Formula & System & Functional & net spin moment [μB per atom] & measured \\
\hline
cubic perovskite SrCoO$_3$ & -2.4% equibiaxial strain in (001), other strain components zero & SCAN & 0.53 & unstrained SrCoO3 (cubic perovskite, Pm-3m): saturation moment per atom = 0.5 μB \\